Calculations on LaIrZn [P-6m2] with DFT-r2SCAN yield a unit-cell parameter a of 4.333 Å, a lattice constant c of 4.057 Å, a mass per unit volume of 9.984 g/cc, a nearest-neighbor distance averaged over all atoms of 2.741 Å, a smallest first-neighbour distance of iridium of 2.501 Å and a longest Ir–neighbour distance in the first coordination sphere of 2.501 Å.
Calculations on rhombohedral B₂FeInO₆ [R3̄, #148] (+2% uniaxial strain along [11-20]) with DFT-HSE06 (remark: not the ground state) yield a unit-cell parameter a of 4.731 Å, a lattice constant c of 14.94 Å, a mass per unit volume of 4.897 g/cc, a nearest-neighbor distance averaged over all atoms of 1.520 Å, a smallest first-neighbour distance of boron of 1.374 Å and a longest B–neighbour distance in the first coordination sphere of 1.379 Å.
With DFT-r2SCAN, we obtain for α-ZnP2 [P43212] a unit-cell parameter a of 5.059 Å, a lattice constant c of 18.44 Å, a mass per unit volume of 3.585 g/cc, a nearest-neighbor distance averaged over all atoms of 2.232 Å, a smallest first-neighbour distance of phosphorus of 2.173 Å and a longest P–neighbour distance in the first coordination sphere of 2.399 Å. As measured, it has a = 5.059, c = 18.506 Å and a density of 3.51 g/cm³ (tetragonal).
Calculations on tetragonal AgAu₂Zn [P4/mmm, #123] with DFT-r2SCAN yield a unit-cell parameter a of 2.977 Å, a lattice constant c of 7.450 Å, a mass per unit volume of 14.27 g/cc, a nearest-neighbor distance averaged over all atoms of 2.759 Å, a smallest first-neighbour distance of gold of 2.704 Å and a longest Au–neighbour distance in the first coordination sphere of 2.977 Å.
Calculations on tetragonal As₂La₂O₂PdZn [P4̄m2, #115] with DFT-r2SCAN yield a unit-cell parameter a of 4.107 Å, a lattice constant c of 8.917 Å, a mass per unit volume of 6.972 g/cc, a nearest-neighbor distance averaged over all atoms of 2.461 Å, a smallest first-neighbour distance of arsenic of 2.538 Å and a longest As–neighbour distance in the first coordination sphere of 2.538 Å.
With DFT-HSE06, we obtain for monoclinic Pb₃SSeTe₂Zn [Pm, #6] (-2.4% uniaxial strain along [001]) a unit-cell parameter a of 7.649 Å, a b-axis lattice constant of 4.400 Å, a lattice constant c of 7.560 Å, a mass per unit volume of 7.024 g/cc, a nearest-neighbor distance averaged over all atoms of 2.700 Å and a smallest first-neighbour distance of sulfur of 2.750 Å.
Calculations on orthorhombic BaF₆Pb₂ [Immm, #71] (at 7.5 GPa) with DFT-r2SCAN yield a unit-cell parameter a of 4.143 Å, a b-axis lattice constant of 5.844 Å, a lattice constant c of 12.35 Å, a mass per unit volume of 7.394 g/cc, a nearest-neighbor distance averaged over all atoms of 2.500 Å and a smallest first-neighbour distance of lead of 2.487 Å.
With rVV10, we obtain for monoclinic ordered Zr₀.₅Ti₀.₅Se₂ [P2/m, #10] (+3% biaxial strain in the (100) plane) a unit-cell parameter a of 5.986 Å, a b-axis lattice constant of 3.819 Å, a lattice constant c of 6.618 Å, a mass per unit volume of 4.995 g/cc, a nearest-neighbor distance averaged over all atoms of 2.648 Å and a smallest first-neighbour distance of zirconium of 2.727 Å.
Calculations on Cd2SnO4 [C2/m] with DFT-HSE06 yield a unit-cell parameter a of 11.25 Å, a b-axis lattice constant of 3.283 Å, a lattice constant c of 5.685 Å, a mass per unit volume of 7.085 g/cc, a nearest-neighbor distance averaged over all atoms of 2.079 Å and a β (conventional cell) of 114.5 degrees.
Calculations on orthorhombic Ba₄CuPt₂Sb₄Zn [Imm2, #44] (-1% uniaxial strain along [001]) with DFT-r2SCAN yield a unit-cell parameter a of 4.642 Å, a b-axis lattice constant of 19.61 Å, a lattice constant c of 7.899 Å, a mass per unit volume of 7.184 g/cc, a nearest-neighbor distance averaged over all atoms of 2.916 Å and a smallest first-neighbour distance of antimony of 2.623 Å.
Calculations on NaCaCdInBr6 [R3] with DFT-r2SCAN yield a unit-cell parameter a of 7.585 Å, a lattice constant c of 19.31 Å, a mass per unit volume of 3.986 g/cc and a nearest-neighbor distance averaged over all atoms of 2.864 Å.
Calculations on Cd4HgSTe4 [R3m] with DFT-r2SCAN yield a unit-cell parameter a of 4.547 Å, a lattice constant c of 55.64 Å, a mass per unit volume of 5.964 g/cc and a nearest-neighbor distance averaged over all atoms of 2.750 Å.